DFT results

When BaWSe4 [I41/amd] (+2% biaxial strain in the (001) plane, other dimensions held) is calculated with r2SCAN (remark: without LO-TO splitting), the top zone-centre optical mode is 317 cm-1.

We ran SCAN+rVV10 on corundum-type Ti2O3 [R-3c] and found that its volume per atom is 10.3 Å³ per atom. In experiments on Ti2O3 (R-3c), the volume is 10.53 Å³/atom (diffraction).

When tetragonal Ni₂WCu [P4/mmm] is calculated with vdW-DF-C09, the formation energy is 0.00 eV per atom.

When NaSbO2 [C2/c] is calculated with r2SCAN, the average ε∞ is 4.080 and the polarization-averaged long-wavelength refractive index is 2.020.

When trigonal SiP [P3̄m1] is calculated with rev-vdW-DF2, the volume per atom is 20.5 Å³ per atom. As measured, SiP (Cmc21) has a volume of 20.64 Å³/atom (293 K, diffraction).

We ran PBEsol on rhombohedral In₇PAs₆ [R3m] and found that its elastic stiffness constant C44 is 23.69 GPa, its ν_VRH is 0.296, its empirically predicted hardness HV is 4.064 GPa, its speed of sound (longitudinal, polycrystalline) is 4.115 km s⁻¹, its polycrystalline shear wave velocity is 2.216 km s⁻¹ and its Debye temperature from elastic constants is 243.2 K.

When KPbIrH6 [F-43m] is calculated with HSE06, the formation energy is -0.21 eV per atom.

When Hf2TaS2Se4 [P3m1] is calculated with HSE06+D3(BJ), the calculated Eg is 0.00 eV.

We ran r2SCAN+SOC on monoclinic Lu₄PAsBi₂ [P2/m] and found that its DOS within ~0.2 eV of EF is 0.175 states/eV per atom.

When monoclinic ordered PbS₀.₅Se₀.₅ [C2/m] is calculated with PBEsol, the calculated minimum direct band gap is 0.191 eV. Experimentally, PbS0.5Se0.5 (alloy, Fm-3m) has a band gap of 0.33 eV (300 K).

We ran rVV10 on 3R-NbSe₂ (+1% (0001) biaxial strain) and found that its volume per atom is 23.1 Å³ per atom. When unstrained NbSe2 (R3m) is measured, the volume is 21.62 Å³/atom (diffraction).

We ran HSE06 on V3In [Pm-3n] and found that its calculated Eg is 0.00 eV. Experiment gives it a band gap of 0 eV (A15, a metal, no gap).

We ran optB86b-vdW on trigonal In₄Bi [P3̄m1] and found that its calculated Eg is 0.00 eV.

We ran PBEsol on Sn3C [R-3m] and found that its c-axis resistivity–mean free path product is 11.16 10⁻¹⁶ Ω m².

We ran PBEsol on orthorhombic InGa₂P₃ [Pmm2] and found that its volume per atom is 21.8 Å³ per atom.

When tetragonal CdBe₄Te₅ [I4̄m2] is calculated with r2SCAN, the calculated density is 5.248 g/cc, the average nearest-neighbor distance ⟨dNN⟩ is 2.498 Å, the a is 4.093 Å, the cell parameter along the c axis is 29.71 Å and the average distance from the Be site to its 4 nearest neighbors is 2.470 Å.

When trigonal GaPbIO₆ [P312] (+0.5% (0001) biaxial strain) is calculated with GW (G₀W₀@HSE06), the calculated Eg is 4.39 eV.

We ran WC on orthorhombic CsRb₂MgI₅ [Immm] and found that its calculated Eg is 2.99 eV.

We ran TM on trigonal HgPd₂Cu₃ [P3̄m1] and found that its calculated Eg is 0.00 eV.

When tetragonal Sc₃Ni₂Zn [P4/mmm] (-2.4% (100) biaxial strain) is calculated with HSE06, the calculated Eg is 0.00 eV.

We ran r2SCAN on BaTiF6 [R-3m] (+2.4% uniaxial strain along [11-20]) and found that its strain energy per atom is 1.971 meV per atom and its uniaxial normal stress (compression negative) is 1.762 GPa.

When Cu3N [Pm-3m] (+3% uniaxial strain along [111]) is calculated with AM05 (remark: without LO-TO splitting), the top zone-centre optical mode is 675 cm-1. In experiments on Cu3N (cubic anti-ReO3, Pm-3m), the highest zone-centre phonon is 629.1 cm⁻¹ (film, FTIR reflectivity and transmissivity).

When trigonal RbCdInBr₆ [P312] is calculated with PBEsol, the volume per atom is 36.1 Å³ per atom.

We ran PBEsol on ilmenite-type CaSnO₃ (+2% (0001) biaxial strain, out-of-plane dimension fixed) and found that its static dielectric constant ε0 is 12.1. Experiment gives unstrained CaSnO3 (perovskite, Pnma) a static permittivity of 14 (ceramic, 293 K, at 1 MHz).